How well do first-principles methods describe paramelaconite (Cu4O3)?

Lattice constant a: measured: 5.837 Å; 5.84 Å (paramelaconite, tetragonal) | calculated: GGA-PBEsol 5.804 Å; HSE06 hybrid DFT 5.84 Å; GGA-PBE 5.926 Å; r2SCAN meta-GGA 5.803 Å; B3LYP 5.925 Å; vdW-DF3-opt2 5.854 Å; vdW-DF-cx 5.815 Å; optB88-vdW 5.886 Å; BLYP 6.032 Å; DFT-LDA 5.725 Å; PBE0 5.837 Å; r2SCAN+D4 5.772 Å; revPBE+D3 5.797 Å; r2SCAN0 5.777 Å
Volume: measured: 12.09 Å³/atom (diffraction) | calculated: RPBE 12.83 Å³/atom; DFT-LDA 11.28 Å³/atom; HSE06 hybrid DFT 12.02 Å³/atom; r2SCAN+D3 11.66 Å³/atom; r2SCAN0 11.74 Å³/atom; r2SCAN+D4 11.71 Å³/atom; vdW-DF2 13.3 Å³/atom; PBE+D3 11.97 Å³/atom; HSEsol 11.59 Å³/atom; PBE0 12 Å³/atom; GGA-PBEsol 11.72 Å³/atom; revPBE 12.7 Å³/atom; rVV10 12.5 Å³/atom; GGA-PBE 12.36 Å³/atom
Lattice constant c: measured: 9.932 Å (paramelaconite) | calculated: r2SCAN+D4 9.839 Å; DFT-LDA 9.637 Å; GGA-PBEsol 9.755 Å; HSEsol 9.78 Å; r2SCAN+rVV10 9.849 Å; GGA-PBE 9.856 Å; vdW-DF2 10.05 Å; r2SCAN0 9.855 Å; r2SCAN meta-GGA 9.846 Å; r2SCAN+U 9.942 Å; HSE06 hybrid DFT 9.865 Å; PBE0 9.865 Å; vdW-DF3-opt2 9.851 Å; MS2 9.836 Å
Density: measured: 6.04 g/cm³ (paramelaconite, tetragonal) | calculated: r2SCAN+U 6.02 g/cm³; DFT-LDA 6.294 g/cm³; r2SCAN+U+rVV10 6.1 g/cm³; GGA-PBE 5.768 g/cm³; r2SCAN+rVV10 6.13 g/cm³; GGA-PBEsol 6.12 g/cm³; r2SCAN meta-GGA 6.06 g/cm³